{"formula": "Ag₂MgTeSe₄", "sg": "P2/m", "xc": "HSE06", "calculated band gap [eV]": 0.0}
{"formula": "TaMoCo5Ru", "sg": "P4/mmm", "xc": "PBEsol", "elastic constant C33 [GPa]": 440.1, "elastic constant C44 [GPa]": 200.1, "Poisson's ratio (Hill average)": 0.266, "longitudinal speed of sound in a polycrystal [km/s]": 6.507, "transverse speed of sound in a polycrystal [km/s]": 3.677, "elastic Debye temperature [K]": 534.3}
{"formula": "rock-salt SrO", "case": "+1% biaxial strain in the (110) plane", "observed": "unstrained SrO (Fm-3m): electron mass 0.77 m_e (polaron, Hall mobility)", "xc": "r2SCAN", "remark": "doubtful", "electron effective mass [m_e]": 0.52}
{"formula": "C₁₄H₁₆Cl₂N₂O₆", "sg": "P1̄", "case": "at 8 GPa", "observed": "C14H16Cl2N2O6 (P-1): a = 4.966, b = 7.477, c = 11.845 Å (single crystal, 180 K, single-crystal X-ray diffraction, on the paper's own axes)", "xc": "r2SCAN+D3(BJ)", "lattice constant a [Å]": 4.616, "lattice constant b [Å]": 6.243, "lattice constant c [Å]": 11.14, "density [g/cm³]": 2.144, "mean distance to the nearest neighbour [Å]": 1.160, "shortest distance from N to its first shell of neighbours [Å]": 1.015}
{"formula": "MoV₃N₂", "sg": "P3m1", "xc": "PET-MAD-S 1.6 (machine-learned potential)", "volume [Å³/atom]": 11}
{"formula": "ZrTiSe2H2Br2", "sg": "R3m", "xc": "r2SCAN+D3(BJ)", "volume [Å³/atom]": 18}
{"formula": "Ni₇Ti", "sg": "P6̄m2", "case": "on the lattice of VNi7", "xc": "mBEEF", "magnetic moment [μB/atom]": 0.3}
{"formula": "ZnCu₂GeTe₄", "sg": "I4̄2m", "case": "+0.5% biaxial strain in the (110) plane", "xc": "HSE06", "calculated smallest direct gap [eV]": 0.456}
{"formula": "AgLa₃O₆", "sg": "P2/m", "xc": "GW (G₀W₀@r2SCAN)", "calculated band gap [eV]": 2.7}
{"formula": "Mg₄SrBa₃", "sg": "P4/mmm", "case": "+3% uniaxial strain along [001]", "xc": "r2SCAN-L", "density of states within about 0.2 eV of the Fermi level [states/eV per atom]": 0.920}
{"formula": "Ga₂Rh₂La", "sg": "P4/nmm", "xc": "PET-OMat-S (machine-learned potential)", "volume [Å³/atom]": 19}
{"formula": "C15 ZrCo2", "sg": "Fd-3m", "case": "+1.5% biaxial strain in the (001) plane", "observed": "unstrained ZrCo2 (Fd-3m): density 8.46 g/cm³", "xc": "r2SCAN", "density [g/cm³]": 8.546, "mean distance to the nearest neighbour [Å]": 2.550, "shortest distance from Co to its first shell of neighbours [Å]": 2.419, "longest distance from Co to its first shell of neighbours [Å]": 2.455, "strain normal to the (001) plane [%]": -1.432}
{"formula": "C₁₄H₂₄Sn₂", "sg": "C2/m", "xc": "r2SCAN+D3(BJ)", "remark": "doubtful", "electron effective mass [m_e]": 2.30}
{"formula": "Ga₄InAs₃P₂", "sg": "R3m", "xc": "r2SCAN+rVV10", "calculated smallest direct gap [eV]": 0.614}
{"formula": "VRh3", "sg": "Pm-3m", "case": "+1.6% biaxial strain in the (001) plane, other dimensions held", "xc": "LDA", "mean Fermi velocity [10⁵ m/s]": 4.606}
{"formula": "Ru₄MoHf₅", "sg": "P4/mmm", "xc": "PBEsol", "density of states within about 0.2 eV of the Fermi level [states/eV per atom]": 0.461, "shear modulus (Hill average) [GPa]": 95.04, "Young's modulus (Hill average) [GPa]": 246.8, "elastic constant C11 [GPa]": 360.8, "elastic constant C12 [GPa]": 141.5, "elastic constant C13 [GPa]": 117.3}
{"formula": "Ag8Sn", "sg": "I4/mmm", "xc": "PET-OMAD-S (machine-learned potential)", "shear modulus (Hill average) [GPa]": 32.14, "Young's modulus (Hill average) [GPa]": 87.50, "elastic constant C11 [GPa]": 153.6, "elastic constant C12 [GPa]": 68.33, "elastic constant C13 [GPa]": 90.45, "elastic constant C33 [GPa]": 139.9}
{"formula": "TiNiO₃", "sg": "R32", "case": "R32 order with 88% unlike pairs", "observed": "TiNiO3 (R-3): density 5.08 g/cm³", "xc": "r2SCAN", "remark": "not the ground state", "density [g/cm³]": 5.141, "mean distance to the nearest neighbour [Å]": 1.955, "lattice constant a [Å]": 5.003, "lattice constant c [Å]": 27.64}
{"formula": "Ag2CuPS4", "sg": "Fmm2", "xc": "WC", "remark": "doubtful: it includes the strain energy of another functional's geometry", "energy relative to the I-4 order [meV/atom]": 35.11}
{"formula": "LaAuCuGa2", "sg": "P4/nmm", "xc": "PBEsol", "calculated band gap [eV]": 0.0}
{"formula": "Al₆PtIrRh₄", "sg": "P4/mmm", "xc": "PET-OMat-S (machine-learned potential)", "formation energy [eV/atom]": -1.0}
{"formula": "Hg₄MgS₂Se₃", "sg": "Imm2", "xc": "HSE06", "calculated smallest direct gap [eV]": 0.629}
{"formula": "RuAs₄", "sg": "C222₁", "xc": "LDA", "remark": "doubtful: the gap is so narrow that the bands may be inverted", "hole mass (harmonic mean over directions) [m_e]": 0.442}
{"formula": "BSe", "sg": "Fmm2", "xc": "r2SCAN+D4", "calculated smallest direct gap [eV]": 3.304}